crystal	symmetry	system	theory	theoretical Eg [eV]	experiment
GaCuPdIr	F-43m, #216	+1% (001) biaxial strain	SOGGA	0.0	-
ZnBaTe2O7	Ama2, #40	under 2.5 GPa	BEEF-vdW	1.8	-
TaAgPd	Ama2	-	DFT-LDA	0.0	-
HgCd2S3	P63mc, #186	-	evGW0@r2SCAN	1.3	-
ZnTl2GeS4	I-42m, #121	-	HSE	1.4	-
Sn2HgPb3Te6	Amm2, #38	-	HISS	0.0	-
ordered Hf0.5Zr0.5B2	Pmma, #51	2/2 superlattice	r²SCAN	0.0	-
BaRhIrAl2	I-4m2	-	HSE	0.0	-
NbSrNO2	I4cm, #108	-	HISS	3.5	NbSrNO2 (alloy, I4/mcm): band gap 1.9 eV (optical absorption edge)
HfAlC2	P4/mmm	+1.2% uniaxial strain along [001]	HISS	0.0	-
Ge3SSeTe4	P3m1, #156	-	HSE	0.0	-
InLaF6	Fm-3m, #225	+2% (001) biaxial strain	HSE	8.0	-